DFT results

1. (10-11) PbSb2O6-type SrSb2O6 surface, 10.5 Å thick: HSE06@PBE electron affinity 4.37 eV
2. La4ScAlLu2O12 in Cm: DFT (PBE) energy of formation -3.35 eV/atom
3. CrCuS2 in R3m, no. 160, Pb replacing Cr, 1 out of 7: r2SCAN meta-GGA net spin moment of the cell 17 μB, largest spin moment on one atom 3.037 μB
4. Al2ScYN4 in Cmmm, no. 65: DFT (PBE) volume 11.2 Å³/atom
5. Al12W in Im-3, no. 204: DFT (PBE) lattice constant a 7.585 Å, density 3.863 g/cm³, mean distance to the nearest neighbour 2.736 Å, shortest distance between two atoms 2.736 Å; vs experiment: a = 7.58 Å (Al12W type), density = 3.88 g/cm³ (cubic)
6. C54-TiSi2, Nb replacing Ti, 12.5% Nb-doped: vdW-DF-cx density of states within about 0.4 eV of the Fermi level 0.316 states/eV per atom
7. (001) NbTi4N5 surface in Immm, no. 71, 15.2 Å thick: PW91 work function 2.81 eV
8. AlLaO3 in Imma, no. 74, neutral vacancy on the La sublattice, 40-atom supercell: DFT (PBEsol) (remark: doubtful: the moment doesn't fit the electron count, so bands are partly filled on this k-mesh) net spin moment of the cell 0.862 μB, largest spin moment on one atom 0.041 μB
9. Ta2O5 in Cmmm, no. 65, N replacing O (site 3 of 3), 5% N-doped: DFT-LDA (remark: doubtful) largest spin moment on one atom 0.235 μB
10. niccolite (NiAs), (11-20) surface, 7.3 Å thick: revPBE density of states within about 0.4 eV of the Fermi level 0.637 states/eV per atom
11. beta-MgCl2, sheet, 1L nanosheet: rSCAN ionization energy 8.69 eV
12. (11-20) Al2GaAsSb2 surface in P3m1, no. 156, 6.4 Å thick: PET-OMat-S (machine-learned potential) surface energy 0.54 J/m2
13. (11-20) ordered CdS0.5Se0.5 surface in P3m1, no. 156, 6.3 Å thick: DFT-LDA electron affinity 4.25 eV
14. (11-20) ordered Mg0.5Zn0.5O surface in P3m1, no. 156, 8.2 Å thick: DFT (PBE) electron affinity 3.63 eV
15. Ga2S3 in R-3c, no. 167: DFT (PBE) bulk modulus 84 GPa; vs experiment: Ga2S3 (Cc): bulk modulus = 47 GPa (powder, high-pressure X-ray diffraction)
16. (11-20) Pb3SSeTe surface in P3m1, no. 156, 10.9 Å thick: DFT (PBE) (remark: doubtful: it includes the strain energy of another functional's geometry) surface energy 0.35 J/m2
17. HfSSe in P3m1, no. 156, sheet, 1L nanosheet: DFT (PBE) electron affinity 5.01 eV
18. Ge2SiC3 in Cm, no. 8, Sb replacing Ge (3-fold site), 1 out of 12: PET-MAD-S 1.6 (machine-learned potential) substitution energy 1.92 eV
19. MgMn6Al3As3 in P-6m2: DFT (PBE) energy of formation -0.20 eV/atom
20. (10-10) VInC2 surface in P63mc, no. 186, 11.8 Å thick: DFT (PBEsol) mean distance to the nearest neighbour 1.945 Å, distance between the film's outermost nuclei 10.41 Å, shortest distance between two atoms 1.808 Å
21. HfTiO4 in C2/m: r2SCAN meta-GGA (remark: doubtful: it includes the strain energy of another functional's geometry) energy of formation -3.51 eV/atom; vs experiment: HfTiO4 (orthorhombic alpha-PbO2 type, disordered, Pbcn): formation enthalpy = -2034 kJ/mol, or -3.513 eV/atom (powder, 298 K, oxide-melt solution calorimetry with tabulated oxide enthalpies)
22. ordered AlSb0.5As0.5 in P-4m2, no. 115, In replacing Al, 1 out of 16: DFT (PBE) lattice constant a 4.246 Å, lattice constant c 6.014 Å, mean distance from the doped site to its 4 nearest neighbours 2.740 Å, change in volume per atom 1.248 %
23. (010) WZrSi surface in Ima2, no. 46, 6.2 Å thick: DFT (PBEsol) density of states within about 0.2 eV of the Fermi level 1.166 states/eV per atom
24. open-framework Si (Si24), (001) surface, H-passivated thin film, t = 6.4 Å: PBE0@PBE ionization energy 5.23 eV
25. CdSr2BaGe4Si in Cm, no. 8: DFT-LDA density of states within about 0.4 eV of the Fermi level 0.278 states/eV per atom
26. spinel In2MgO4 in Fd-3m, no. 227: r2SCAN meta-GGA lattice constant a 8.952 Å; vs experiment: a = 8.81 Å (spinel, inverse spinel)
27. (110) zinc blende CdS surface in F-43m, no. 216, 12.4 Å thick: PW91 electron affinity 4.45 eV; vs experiment: CdS (P63mc): electron affinity = 4.5 eV
28. zinc blende CuO, N replacing O, 25% N-doped: r2SCAN meta-GGA density of states within about 0.4 eV of the Fermi level 0.752 states/eV per atom
29. (110) Cd3Se2Te surface in Cmc21, no. 36, 8.7 Å thick: DFT (PBEsol) ionization energy 5.66 eV
30. WMoSe4 in Pmma, sheet, 3 layers: optB88-vdW mean electron mass 0.71 m_e
31. BiSbSeTe2, sheet: HSE06 hybrid DFT theoretical band gap 1.06 eV
32. CoAg in R-3m, (11-20) surface, 6.8 Å film: DFT (PBE) surface energy 1.05 J/m2